- tetragonal HfZr3O8 (I-42m, No. 121): PET-OMat-S (machine-learned potential) volume 11.5 Å³/atom
- monoclinic ZrTiO4 (P21/m, No. 11), at a pressure of 6 GPa: GGA-PBEsol (remark: doubtful: the cell's symmetry or starting geometry may have kept it from a lower structure) electron effective mass 1.01 m_e
- VReS4, 2D slab, in-plane strain: -1%, biaxial: GGA-PBEsol ionization potential 5.73 eV
- trigonal Zr3Nb3C4 (P-3m1, No. 164), at a pressure of 5 GPa: revTPSS calculated band gap 0.00 eV
- monoclinic Ge5SnN8 (Pm, No. 6), (100) in-plane biaxial strain of -1%: r²SCAN calculated band gap 2.13 eV
- rhombohedral In3AlP4 (R3m, No. 160): PBE+D4 calculated band gap 1.06 eV [experiment: In3AlP4 (alloy, P63mc): band gap 2.05 eV (nanostructure, 300 K, cathodoluminescence)]
- monoclinic Sc3Al2N5 (C2/m, No. 12), (100) plane strained biaxially by +3%, remaining dimensions unchanged: r²SCAN hole mass (harmonic mean over directions) 0.452 m_e, energy relative to the unstrained cell 28.99 meV/atom, mean in-plane stress, positive in tension 14.47 GPa
- rhombohedral MnO (R-3m, No. 166): GGA-PBEsol formation energy -1.29 eV/atom [experiment: MnO (Fm-3m): formation enthalpy -385.2 kJ/mol (powder, tabulated thermochemical value)]
- BaWO3 (Pm-3m): PET-OMAD-S (machine-learned potential) shear modulus (Hill average) 80.23 GPa, Young's modulus (Hill average) 212.7 GPa, elastic constant C11 352.2 GPa, elastic constant C12 128.3 GPa, elastic constant C44 64.05 GPa, Poisson's ratio (Hill average) 0.325
- body-centered cubic Ni: MACE-MPA-0 (machine-learned potential) volume 10.9 Å³/atom [experiment: Ni (Fm-3m): volume 10.94 Å³/atom (diffraction)]
- IrCu2 (I4/mmm): AM05 volume 12.4 Å³/atom
- MgAgAs-type ScAuSn, uniaxial ε_[001] = +3%, ε_⊥ = 0: HSE calculated band gap 0.22 eV
- rutile MgF2 (P42/mnm): PBE+U volume 11.6 Å³/atom [experiment: volume 10.87 Å³/atom (diffraction)]
- tetragonal CdHg3Te4 (P-4m2, No. 115), shear strain of +3% between the [100] and [001] directions: Stillinger-Weber (force field) (remark: without LO-TO splitting) highest zone-center phonon 193 cm-1
- hexagonal GdNi4C (P6/mmm, No. 191): PBE+U largest spin moment on one atom 6.920 μB
- hexagonal Rb3Mg2FeF9 (P63/mmc, No. 194): PBE+U lattice constant a 6.023 Å, lattice constant c 14.43 Å
- Al3As2Sb (I-4m2), +0.75% uniaxial strain along [001]: PBE+D3(BJ) calculated band gap 1.23 eV
- trigonal TiW2MoS8 (P3m1, No. 156), [11-20] axis strained uniaxially by -3%: PBE+D3(BJ) (remark: doubtful: the average over energy may be far from the value at the Fermi level itself, and can even change the other way) density of states within about 0.4 eV of the Fermi level 0.139 states/eV per atom
- trigonal CdHgBeTe3 (P3m1, No. 156), [1-100] axis strained uniaxially by +1.5%: GGA-PBE lattice constant a 4.497 Å, lattice constant c 11.00 Å, density 6.139 g/cm³, mean distance to the nearest neighbour 2.656 Å, shortest distance from Te to its first shell of neighbours 2.423 Å, longest distance from Te to its first shell of neighbours 2.839 Å
- rhombohedral Li2NbBiO6 (R-3, No. 148), (11-20) in-plane biaxial strain of -1%: HSE06@PBE calculated smallest direct gap 3.380 eV
- CuAu-type MgIn, (110) in-plane biaxial strain of -2%: AM05 calculated band gap 0.00 eV
- GaB5N6 (P-62m): rev-vdW-DF2 volume 9.6 Å³/atom
- NaCl-type TlI: AM05 volume 42.9 Å³/atom [experiment: TlI (Pm-3m): volume 36.99 Å³/atom (diffraction)]
- rhombohedral TiWCN (R3m, No. 160): r²SCAN density 10.60 g/cm³, mean distance to the nearest neighbour 2.129 Å, lattice constant a 3.046 Å, lattice constant c 15.07 Å, mean distance from the W site to its 6 nearest neighbours 2.175 Å